Simulation summary

Cs3LaF6 [Fm-3m] by r2SCAN → atomic volume 27 Å3/atom
CaSnO3 (calcium metastannate) [Pnma] by r2SCAN → atomic volume 12 Å3/atom; vs experiment: volume 12.42 Å³/atom (diffraction)
CuFeI4 [I222] by r2SCAN+rVV10 → atomic volume 35 Å3/atom
CsNO3 (caesium nitrate) [R-3m], spin polarization neglected by r2SCAN+rVV10 → atomic volume 18 Å3/atom; vs experiment: CsNO3 (P31): volume 18.00 Å³/atom (diffraction)
CsBF4 (cesium fluoborate) [F-43m] by r2SCAN0 → atomic volume 19 Å3/atom; vs experiment: CsBF4 (Pnma): volume 18.12 Å³/atom (diffraction)
TlTaS3 [P63mc] by HSE06 → atomic volume 26 Å3/atom; vs experiment: TlTaS3 (Pnma): volume 22.97 Å³/atom (diffraction)
Na3(HSO4)(SO4)·H2O [P1] by r2SCAN → atomic volume 12 Å3/atom
NbBr4 (niobium(IV) bromide) [C2/m] by PBE+D3 → atomic volume 29 Å3/atom; vs experiment: volume 28.93 Å³/atom (298 K, diffraction)
Hf2TcIr [Fm-3m] by r2SCAN → atomic volume 17 Å3/atom
CsVF6 (cesium hexafluorovanadate(V)) [R-3] by r2SCAN+U → atomic volume 17 Å3/atom
NbIr [Pmma] by r2SCAN → atomic volume 16 Å3/atom; vs experiment: NbIr (P4/mmm): volume 15.68 Å³/atom (diffraction)
KCuMnF6 [I-4m2] by r2SCAN → atomic volume 14 Å3/atom
TiNb2Br6 [P-1] by r2SCAN+D4 → atomic volume 26 Å3/atom
KBa2GdSe4 [Cmcm] by r2SCAN+rVV10 → atomic volume 33 Å3/atom
MoO3 (molybdic anhydride) [P21/c] by r2SCAN+rVV10 → atomic volume 13 Å3/atom; vs experiment: MoO3 (Pnma): volume 12.69 Å³/atom (diffraction)
Sb2S3 (diantimony trisulfide) [Pna21] by r2SCAN+rVV10 → atomic volume 27 Å3/atom; vs experiment: Sb2S3 (Pnma): volume 24.38 Å³/atom (293 K, diffraction)